Computed values

With r2SCAN+rVV10, we obtain for CdS2O6F2 (space group P-3) a formation energy of -1.66 eV per atom.

With DFT (r2SCAN), we obtain for the Co<sub>i</sub> defect in Ruddlesden-Popper Ba<sub>2</sub>O<sub>4</sub>Zr (space group I4/mmm) a binding energy of one added Co atom of -3.93 eV, a volume that one added Co atom takes up of 10.7 Å³ and a change of the cell's net moment with one Co atom added of 1 μB.

With DFT (r2SCAN), we obtain for SrNi<sub>10</sub>Sb<sub>6</sub> (strontium nickel antimonide) (space group Pnma) a formation energy of -0.23 eV per atom.

With DFT (r2SCAN), we obtain for CeO<sub>5</sub>Te (space group C2/c) an energy of a vacancy of O in a face of 0.77 eV.

With r2SCAN+D4, we obtain for Ga<sub>2</sub>ZrI<sub>6</sub> (gallium zirconium iodide) (space group R-3) a formation energy of -0.76 eV per atom.

Calculations on the (11-20) surface of ScNbNi2Sn2 (space group R3m) with the study of adsorption in HSE06+D4 (starting from r2SCAN+rVV10's structures) yield an adsorption energy of CO by HSE06+D4 of -2.60 eV.

With r2SCAN+U, we obtain for MgNi<sub>3</sub>O<sub>4</sub> (magnesium nickel oxide) (space group Pm-3m) (remark: without LO-TO splitting) a highest zone-center phonon of 506 cm⁻¹.

Calculations on a (113) slab of Sc<sub>3</sub>HfSi<sub>8</sub> (scandium hafnium silicide) (space group Pmm2) with DFT (r2SCAN) yield a surface energy of 1.47 J/m².

With DFT (r2SCAN), we obtain for O<sub>7</sub>Pt<sub>2</sub>Sm<sub>2</sub> pyrochlore (remark: 4f levels left out) a calculated band gap of 1.51 eV.

With r2SCAN+rVV10, we obtain for LiSbSe<sub>3</sub>Sn (space group P3m1) a density of 5.50 g/cm³, an energy above competing phases of 29 meV/atom and a cohesive energy of 3.27 eV/atom.

With DFT (r2SCAN), we obtain for intermetallic Pd<sub>6</sub>CuSn<sub>2</sub> (space group P4<sub>2</sub>/mnm) a formation energy of -0.44 eV per atom.

With r2SCAN+rVV10, we obtain for Nb3Sb3Te4 (space group I-42m) a shear modulus of 60 GPa and a Young's modulus of 150 GPa.

Calculations on HgO<sub>32</sub>Te<sub>8</sub>Zn<sub>7</sub> (space group C2) with r2SCANh yield a magnetic moment of 0.00 μB per atom.

With r2SCAN+U, we obtain for SrY7Cr8Te8O48 (space group P-1) a density of 5.42 g/cm³, an energy above competing phases of 12 meV/atom and a states at Fermi level of 0.22 per eV per atom.

With DD-r2SCANH with spin-orbit coupling, we obtain for K<sub>2</sub>SnSe<sub>3</sub> (potassium tin selenide) (space group P-1) an excess of the least direct gap over the band gap by DD-r2SCANH of 0.00 eV.

With DFT (r2SCAN), we obtain for a (001) slab of calcium tetraboride (CaB<sub>4</sub>) (space group P4/mbm) a surface energy of 2.31 J/m².

With DFT (r2SCAN), we obtain for Fe2TeO6 (space group P42/mnm) a bulk modulus of 200 GPa.

Calculations on La<sub>5</sub>Bi<sub>2</sub>O<sub>12</sub> (lanthanum bismuth oxide) (space group C2/m) with DFT (r2SCAN) yield a magnetic moment of 0.00 μB per atom.

With DFT (r2SCAN), we obtain for intermetallic Er<sub>2</sub>Co<sub>2</sub>Sn (space group Cmmm) a volume of 20.1 Å³ per atom.

With r2SCAN+rVV10, we obtain for a neutral Sb vacancy in TbSbTe3 (space group R3m) (Sb-rich) a formation energy of 1.30 eV.

In experiments on Ag2S (P21/c), the volume is 18.90 Å³/atom (diffraction). Calculations on monoclinic silver sulfide with DFT (LDA) yield a volume of 17.7 Å³ per atom.

In experiments on Ca3AlSb3 (Pnma), the band gap is 0.65 eV. Calculations on Ca<sub>3</sub>AlSb<sub>3</sub> (calcium aluminum antimonide) (space group Pnma) with G0W0 with spin-orbit coupling yield a calculated band gap of 0.93 eV.

With DFT (r2SCAN), we obtain for C<sub>2</sub>Cl<sub>9</sub>La<sub>5</sub> (space group P-1) a magnetic moment of 0.00 μB per atom.

With PBE0, we obtain for Mg<sub>7</sub>O<sub>16</sub>Re (space group P1) a formation energy of -1.58 eV per atom.

Calculations on a (011)-oriented intermetallic Mg<sub>2</sub>Cu surface (space group Fddd) with DFT (r2SCAN) yield a work function of 3.74 eV.

With r2SCAN+rVV10, we obtain for GeInTe<sub>3</sub> (space group P-31m) a calculated band gap of 0.73 eV.

Calculations on a (100) slab of BYF (BaY<sub>2</sub>F<sub>8</sub>) (space group C2/m) with DFT (r2SCAN) yield an ionization energy of 8.80 eV.

With DFT (r2SCAN), we obtain for Pd3NdSi2 (space group Imma) a mean surface energy of the equilibrium shape of 1.24 J/m², a share of the equilibrium shape on its main form of face of 28.6 %, a flatness of the equilibrium shape of 1.09, an elongation of the equilibrium shape of 1, a sphericity of the equilibrium shape of 0.95 and a formation energy of a 5 nm particle of -0.665 eV per atom.

Calculations on Ir<sub>2</sub>Si<sub>3</sub> (iridium silicide) (space group P6<sub>3</sub>/mmc) with DFT (r2SCAN) yield a bulk modulus of 210 GPa.

Calculations on Co<sub>8</sub>NbRh<sub>15</sub>S<sub>32</sub> (cobalt niobium rhodium sulfide) (space group Cm) with DFT (r2SCAN) yield a largest atomic moment of 2.13 μB, a magnetisation of 0.02 T and a lead of parallel spins over the best other order of -61 meV per magnetic atom.

Calculations on PSb<sub>3</sub>Sn<sub>2</sub>Zn<sub>2</sub> (space group C2) with r2SCAN+rVV10 yield a bulk modulus of 55 GPa.

Calculations on Ga3AsTeSe2 (space group Cm) with G0W0 from r2SCAN (with r2SCAN's spin-orbit coupling added) yield a calculated least direct gap by G0W0 with spin-orbit coupling of 1.13 eV and a calculated excess of the least direct gap over the band gap by G0W0 with spin-orbit coupling of 0.00 eV.